DFT results

Pd3Rh (space group Pm-3m) by PBEsol+SOC -> calculated band gap 0.00 eV
RuNiIr (space group I4mm), on the lattice of RuNiCu by HSE -> calculated band gap 0.00 eV
PtSrGe$_{3}$ (space group Fmm2) by optB86b-vdW -> calculated band gap 0.00 eV; vs lab value: PtSrGe3 (BaNiSn3 type, I4mm): band gap = 0 eV (a metal, no gap)
Ga2AlPSb2 (space group I-4m2), on the lattice of Ga2AlPAs2 by r²SCAN -> calculated band gap 0.63 eV
Co$_{2}$Cr (space group Fmmm) by HSE -> calculated band gap 0.00 eV
PdIrBaO$_{6}$ (space group P312) by BLYP -> calculated band gap 0.00 eV
Hf$_{2}$NaN$_{3}$ (space group P$\bar{3}$m1), (0001) plane strained biaxially by -0.5% by M06 -> calculated band gap 3.77 eV
Sn$_{2}$AgAuPd (space group P3m1) by HSE -> calculated band gap 0.00 eV
CuAl2-type NiTa$_{2}$, under biaxial strain of +3% in the (001) plane, other dimensions fixed by HSE -> calculated band gap 0.00 eV; vs lab value: unstrained NiTa2 (C16, I4/mcm): band gap = 0 eV (a metal, no gap)
Al$_{2}$GaInO$_{6}$ (space group R$\bar{3}$), ε_[0001] = -0.5%, uniaxial by HISS -> calculated band gap 6.14 eV
TeSe$_{3}$O$_{8}$ (space group Pm) by DD-r²SCANH -> calculated band gap 5.78 eV
Au4MnCu (space group P2/m) by HSE -> calculated band gap 0.00 eV
PtNiV$_{10}$ (space group P$\bar{1}$) by HSE12 -> calculated band gap 0.00 eV
InGa2Sb3 (space group Cmc21) by revM06 -> calculated band gap 1.63 eV
Ba2SrGa2 (space group P-3m1) by AM05 -> calculated band gap 0.00 eV
Sr2ZnAl6 (space group C2/m), on the lattice of Ca2ZnAl6 by optPBE-vdW -> calculated band gap 0.00 eV
Mg$_{2}$SeS (space group P4/mmm), superlattice with a 1 + 1 repeat by vdW-DF-cx -> calculated band gap 2.33 eV
Hf3TaNb2Au2 (space group I4mm) by DFT-LDA -> calculated band gap 0.00 eV
Al$_{3}$PdIr$_{2}$ (space group P4/mmm) by HSE -> calculated band gap 0.00 eV
AlIn$_{4}$P$_{5}$ (space group Imm2), lattice fixed to that of In$_{4}$AlAs$_{5}$ by r²SCAN -> calculated band gap 0.83 eV; vs lab value: Al0.2In0.8P (P63mc): band gap = 1.8 eV (nanostructure, 300 K, broad cathodoluminescence peak assigned to the shell)
CaFe2Al3 (space group P4/mmm), on the lattice of CaRu2Al3 by HISS -> calculated band gap 0.00 eV
Al$_{4}$NiCuRh$_{6}$ (space group I4/mmm) by PBEsol+DMFT -> calculated band gap 0.00 eV
InTi (space group P4/mmm), lattice fixed to that of MnIn by HSE -> calculated band gap 0.00 eV
AlInP$_{2}$ (space group I$\bar{4}$2d), (001) plane strained biaxially by +3% by r²SCAN -> calculated band gap 1.66 eV; vs lab value: In0.5Al0.5P (zincblende random alloy, F-43m): smallest direct gap = 2.6 eV (film, low-temperature optical absorption)
GaFeGe (space group P4/nmm) by r²SCAN -> calculated band gap 0.00 eV
TiZnSc$_{2}$O$_{6}$ (space group R$\bar{3}$) by HSE -> calculated band gap 4.79 eV
gamma-indium(II) selenide by HSE06+D3 -> calculated band gap 1.22 eV; vs lab value: band gap = 1.25 eV (γ, single crystal, 298 K, PL peak energy, exfoliated multilayer flake about 20 nm thick, photoluminescence)
In$_{4}$SrBaO$_{8}$ (space group P$\bar{3}$1m) by EV93 -> calculated band gap 1.70 eV
W$_{2}$VN$_{3}$ (space group R32) by HSE -> calculated band gap 0.00 eV
h-boron nitride (space group P6$_{3}$/mmc), at 2 GPa by HSE -> calculated band gap 5.44 eV; vs lab value: BN (h-BN, P63/mmc) at ambient pressure: band gap = 5.9 eV (approximate)
AlZnV$_{4}$C$_{2}$ (space group P$\bar{6}$m2) by HSE -> calculated band gap 0.00 eV
lead(II) zirconate (PbZrO$_{3}$) (space group Ima2) by HSE -> calculated band gap 3.21 eV